* rutile-type silicon dioxide: HSE06@PBE calculated widest gap near the Fermi level 7.514 eV, calculated gap between filled and empty levels 7.514 eV; vs experiment: optical gap 8.75 eV (single crystal, 290 K, optical absorption threshold)
* Rb2MoAgCl6 in Fm-3m, Se substituting for Cl, 1 in 18: DFT-PBEsol substitution energy 1.59 eV
* Ru5NbTi4 in P4/m, (101) surface plane, 5.6 Å thick film: DFT (LDA) density of states within about 0.2 eV of the Fermi level 0.875 states/eV per atom
* SnSi5C6 in P3m1, neutral Va_Sn, 48-atom simulation cell, with respect to the elemental phases: MACE-MPA-0 (machine-learned potential) defect formation energy 2.40 eV
* NiCoSi4 in R-3m, Mn_Co, 1 in every 4 substituted: DFT-PBE substitution energy 1.06 eV
* Al5P3As2 in Imm2, (100) surface plane, 7.9 Å thick film: DFT-PBEsol surface energy 0.91 J/m2
* PtIrGeSi in P21/m, (010) surface plane, 5.4 Å thick film: DFT (LDA) density of states within about 0.2 eV of the Fermi level 0.485 states/eV per atom
* Al3Ga2InN6 in P3m1, Ge_Al (site 2 of 3), 1 in every 9 substituted: DFT-PBE lattice constant a 3.225 Å, lattice constant c 16.01 Å, mean distance from the doped site to its 4 nearest neighbours 1.934 Å, change in volume per atom 1.290 %
* Cd2Th in P6/mmm, (11-20) surface plane, 10.0 Å thick film: DFT (r2SCAN) surface energy 1.05 J/m2
* ZnMgF4 in Cmmm, In_Zn, 1 in every 4 substituted: hybrid DFT (HSE06) calculated widest gap near the Fermi level 4.974 eV, calculated gap between filled and empty levels 0.581 eV, largest spin moment on one atom 0.501 μB
* BiSnSbS4, neutral Bi_Sb in a sheet, supercell of 28 atoms: LAK calculated widest gap near the Fermi level 1.162 eV, calculated gap between filled and empty levels 1.162 eV
* AgCuIn4 in I422, (100) surface, 13.8 Å film: SevenNet-0 (machine-learned potential) surface energy 0.39 J/m2
* Pb5Se4Te in C2/m, (100) surface plane, 6.3 Å thick film: PET-OMat-S (machine-learned potential) surface energy 0.39 J/m2
* In2Te2S in Cm, Si_In (next to 1 S and 3 Te), 1 in every 12 substituted: DFT-PBE substitution energy 1.15 eV
* W5Na3 in R32: PBE+rVV10L (remark: doubtful: it includes the strain energy of another functional's geometry) energy of mixing from Na and W in the Pm-3n structure 1370 meV/atom
* BiSb3 in R3m, (11-20) surface plane, 4.4 Å thick film: DFT-PBE density of states within about 0.2 eV of the Fermi level 0.243 states/eV per atom